Simulation summary

Task: estimate the DFT-PBEsol result for Cs2U2O7 in C2/m (gap: HSE06, wavelength: 589, thickness: 500).
Answer: calculated Kane energy at the minimum direct band gap 0.00 eV

Task: estimate the DFT-r2SCAN result for BaHfWO6 in P312.
Answer: V/N 15.8 Å³ per atom

Q: What does DFT-r2SCAN give for PaUCo2 in P222_1?
A: The V/N is 16.0 Å³ per atom.

Task: estimate the HSE06+D3 result for SnS in C2/m.
Answer: V/N 23.0 Å³ per atom
Experiment gives SnS (Pnma) a volume of 24.19 Å³/atom (diffraction).

Q: What does r2SCAN+rVV10 give for LiLuTe2 in P3m1?
A: The V/N is 29.8 Å³ per atom.

Q: What does DD-r2SCANH with spin-orbit coupling give for defect chalcopyrite HgGa2Te4?
A: The calculated E_g is 1.33 eV.

Q: What does scattering in proportion to the density of states in r2SCAN with spin-orbit coupling give for NdZnAsO in P4/nmm?
A: The thermopower at 600 K for electron doping of 10²⁰ cm⁻³ in the DOS scattering model is -43 uV/K and the Seebeck coefficient at 600 K and a hole concentration of 10²⁰ cm⁻³ (scattering rate proportional to the DOS) is 142 uV/K.

Q: What does r2SCAN+rVV10 give for TiTa6W in R3m?
A: The ΔH_f is 0.01 eV atom⁻¹.